ZrS3 [Cmcm], +1.5% uniaxial strain along [001] by r2SCAN+D3(BJ) => mh* (harmonic average over directions) 1.867 m_e, energy relative to the unstrained structure 2.051 meV per atom, axial stress under uniaxial loading (tensile positive) 2.110 GPa; vs experiment: unstrained ZrS3 (P21/m): hole mass = 0.49 m_e (along a, nano-ARPES)
YAuSnS3 [Cmcm], (001) biaxial strain, ε∥ = +1.5%, ε⊥ = 0 by r2SCAN meta-GGA => mean nearest-neighbor separation 2.524 Å, shortest Au–neighbor distance in the first coordination shell 2.328 Å, distance from gold to the furthest atom in its first coordination sphere 2.328 Å
TaNb3Ni8 [P3m1], -0.5% biaxial strain in the (10-10) plane by PET-OMAD-S (machine-learned potential) => cell volume per atom 12.5 Å³ per atom
Cu3NbSe3Te [R3m] by PET-OMat-S+D3(BJ) (machine-learned potential) (remark: without LO-TO splitting) => highest-frequency Γ mode without LO–TO splitting 307 1/cm
Mn4ZnGaC2 [P-6m2] by MACE-MPA-0 (machine-learned potential) => K0 121 GPa
CeNi2P2 [I4/mmm], -0.8% biaxial strain in the (100) plane by r2SCAN meta-GGA => cell volume per atom 14.3 Å³ per atom
Ti2AlO [P6_3/mmc] by DFT (PBEsol) => cell volume per atom 12.6 Å³ per atom
BaPbZr2O6 [Amm2], with the lattice vectors of BaPbTi2O6 by PBEsol0 => calculated band-gap energy 5.31 eV
HfZrTiSiO8 [I-4] by MACE-MPA-0+D3(BJ) (machine-learned potential) => cell volume per atom 10.4 Å³ per atom
LiY2RuO6 [C2/m], under 10 GPa pressure by HLE17 => magnetization M 0.30 μ_B/atom
Ga2AlN2P [Imm2], biaxially strained by +1% in the (010) plane by B1WC => calculated band-gap energy 1.13 eV
Rb2MnCl6 [Fm-3m], parallel spins by r2SCAN meta-GGA => magnetization M 0.33 μ_B/atom
ZnSe [R-3m] by rMS-RPBEl (remark: doubtful: it includes the strain energy of another functional's geometry) => ΔEf -0.52 eV/atom; vs experiment: ZnSe (F-43m): formation enthalpy = -163 kJ/mol
chalcopyrite cadmium germanium diarsenide, (100) biaxial strain, ε∥ = -3.6%, ε⊥ = 0 by r2SCAN meta-GGA (remark: doubtful) => energy relative to the unstrained structure 30.97 meV per atom
C18H10Cl2O2S2 [P-1], -1.2% uniaxial strain along [100] by r2SCAN+D3(BJ) => cell volume per atom 10.9 Å³ per atom; vs experiment: unstrained C18H10Cl2O2S2 (P-1): volume = 11.20 Å³/atom (130 K, diffraction)
LuScNb2Si2 [Ima2] by r2SCAN meta-GGA => mass per unit volume 6.698 g/cm3, mean nearest-neighbor separation 2.761 Å, a-axis length 7.508 Å, lattice constant b 8.192 Å, c-axis lattice parameter 14.89 Å